MgZn₅SeTe₅ (space group P1, No. 1) | hybrid DFT (HSE06) | theoretical maximum gap around the Fermi energy: 2.147 eV | theoretical HOMO-LUMO energy gap ΔE_HL: 2.147 eV
InGa3N4 (space group Pmm2), C substituting for N (next to 2 Ga and 2 In), 1 in 16 | GW (G₀W₀@r2SCAN) | theoretical maximum gap around the Fermi energy: 0.981 eV | theoretical HOMO-LUMO energy gap ΔE_HL: 0.981 eV [measured: In0.25Ga0.75N (alloy, wurtzite, P63mc): band gap = 2.71 eV (film, spectroscopic ellipsometry)]